{"formula": "Hg3SeTe2", "sg": "P-3m1", "xc": "GGA-PBEsol", "cell volume per atom [A^3/atom]": 25.7}
{"formula": "Ta4Co7Cu", "sg": "C2/m", "case": "-0.5% (100) biaxial strain", "xc": "GGA-PBEsol", "cell volume per atom [A^3/atom]": 12.3}
{"formula": "FePt", "sg": "Imm2", "measured": "FePt (P4/mmm): volume 13.80 Å³/atom (diffraction)", "xc": "MEAM (force field)", "cell volume per atom [A^3/atom]": 13.4}
{"formula": "SnSi7", "sg": "P-43m", "case": "+0.5% biaxial strain in the (001) plane", "xc": "PET-OMAD-S (machine-learned potential)", "cell volume per atom [A^3/atom]": 21.7}
{"formula": "MgZnGa4O8", "sg": "F-43m", "xc": "GGA-PBE", "cell volume per atom [A^3/atom]": 10.8}
{"formula": "Ga2AlP3", "sg": "P3m1", "xc": "GFN1-xTB (tight binding)", "cell volume per atom [A^3/atom]": 22.1}
{"formula": "SrAgNiAs2", "sg": "I-4m2", "case": "+2% (001) biaxial strain", "xc": "GGA-PBE", "cell volume per atom [A^3/atom]": 20.8}
{"formula": "FePt2Ni", "sg": "Pmmm", "case": "-2.4% axial strain in the [001] direction", "xc": "EAM (force field)", "cell volume per atom [A^3/atom]": 12.7}
{"formula": "LuSF", "sg": "R-3m", "measured": "volume 18.72 Å³/atom (diffraction)", "xc": "WC", "cell volume per atom [A^3/atom]": 18.0}
{"formula": "NaGa4", "sg": "I4/mmm", "measured": "volume 20.17 Å³/atom (diffraction)", "xc": "GGA-PBEsol", "cell volume per atom [A^3/atom]": 19.9}
{"formula": "CdZnTe2", "sg": "P-4m2", "xc": "r²SCAN", "cell volume per atom [A^3/atom]": 31.8}
{"formula": "CuNbO3", "sg": "R-3c", "case": "-2% axial strain in the [11-20] direction", "measured": "unstrained CuNbO3 (C2/m): volume 13.54 Å³/atom (diffraction)", "xc": "GGA-PBE", "cell volume per atom [A^3/atom]": 11.2}
{"formula": "Al3P2As", "sg": "P3m1", "case": "+0.75% (10-10) biaxial strain", "xc": "GFN1-xTB (tight binding)", "cell volume per atom [A^3/atom]": 21.7}
{"formula": "ScTiN2", "sg": "P4/mmm", "xc": "GGA-PBE", "cell volume per atom [A^3/atom]": 10.5}
{"formula": "MgSnAs2", "sg": "R3m", "xc": "r²SCAN", "cell volume per atom [A^3/atom]": 27.7}
{"formula": "Sb5AlAs6", "sg": "P-4m2", "case": "at 6 GPa", "xc": "GGA-PBEsol", "cell volume per atom [A^3/atom]": 25.6}
{"formula": "HfWO4", "sg": "P4/mmm", "case": "+3% (110) biaxial strain", "xc": "PET-MAD-S 1.6 (machine-learned potential)", "cell volume per atom [A^3/atom]": 10.8}
{"formula": "rock-salt HfN", "sg": "Fm-3m", "measured": "volume 11.53 Å³/atom (diffraction)", "xc": "LDA", "cell volume per atom [A^3/atom]": 11.2}
{"formula": "Sc2AsN", "sg": "Cm", "xc": "GGA-PBEsol", "cell volume per atom [A^3/atom]": 18.9}
{"formula": "Al5GaN6", "sg": "P31m", "xc": "PET-MAD-S 1.6 (machine-learned potential)", "cell volume per atom [A^3/atom]": 10.6}
{"formula": "Li5VSi2O8", "sg": "C2", "xc": "PBE+U", "cell volume per atom [A^3/atom]": 10.9}
{"formula": "TaMoN2", "sg": "P-6m2", "case": "P = 6 GPa", "xc": "GGA-PBEsol", "cell volume per atom [A^3/atom]": 10.1}
{"formula": "Sn2Ge5Si", "sg": "Pm", "xc": "PET-OMAD-S (machine-learned potential)", "cell volume per atom [A^3/atom]": 25.1}
{"formula": "PbSiGe2", "sg": "P-4m2", "xc": "GGA-PBEsol", "cell volume per atom [A^3/atom]": 25.9}
{"formula": "Au5Cu3Sn8", "sg": "P2/m", "case": "+1% uniaxial strain along [001]", "xc": "vdW-DF2", "cell volume per atom [A^3/atom]": 26.2}
{"formula": "K2Te", "sg": "Fm-3m", "case": "at 4 GPa", "measured": "K2Te (Fm-3m) at ambient pressure: volume 46.50 Å³/atom (diffraction)", "xc": "LDA", "cell volume per atom [A^3/atom]": 35.2}
{"formula": "In4AlN5", "sg": "R3m", "xc": "rev-vdW-DF2", "cell volume per atom [A^3/atom]": 15.0}
{"formula": "Sr2TiZrO6", "sg": "P4/mmm", "xc": "GGA-PBEsol", "cell volume per atom [A^3/atom]": 12.9}
{"formula": "GeSi6", "sg": "R3m", "case": "-1% (0001) biaxial strain", "xc": "LDA", "cell volume per atom [A^3/atom]": 19.9}
{"formula": "C5Si11", "sg": "Pm", "xc": "PET-MAD-S 1.6 (machine-learned potential)", "cell volume per atom [A^3/atom]": 14.3}
{"formula": "Ba3SnNb2O9", "sg": "P-3m1", "xc": "SevenNet-l3i5 (machine-learned potential)", "cell volume per atom [A^3/atom]": 16.1}
{"formula": "AlBNP", "sg": "P-6m2", "xc": "LDA", "cell volume per atom [A^3/atom]": 15.1}